Computed values

Task: estimate the r²SCAN result for CoAlVO₄ in Imma, orthorhombic.
Answer: largest atomic moment 2.42 μB and magnetisation 0.17 T

Task: estimate the r²SCAN result for LiAgTa₂O₆ in I4/mmm, tetragonal.
Answer: density 8.31 g/cm³, energy above competing phases 31 meV/atom and cohesive energy 6.30 eV/atom

Task: estimate the r²SCAN result for Pa₂FeSi₃ in Imm2, orthorhombic.
Answer: magnetic moment 0.00 μB per atom

Task: estimate the r²SCAN result for PtSn₄ in Ccce, orthorhombic.
Answer: volume 23.9 Å³ per atom
Measurements on it find a volume of 23.39 Å³/atom (diffraction).

Task: estimate the r²SCAN+rVV10 result for CrOF in Cmcm, orthorhombic.
Answer: magnetic moment 1.00 μB per atom

Task: estimate the r²SCAN result for Cr₃AlB₂ in Pmmm, orthorhombic.
Answer: largest atomic moment 1.97 μB, magnetisation 0.24 T and size of the spin polarisation at Fermi level 27 %

Task: estimate the r²SCAN+rVV10 result for RbSc₂SbSe₅ in P2₁/m, monoclinic.
Answer: density 4.55 g/cm³, energy above competing phases 7 meV/atom and cohesive energy 4.31 eV/atom

Q: What does DD-r²SCANH give for Li₂Cl₃ in C2/m, monoclinic?
A: The calculated band gap is 6.23 eV.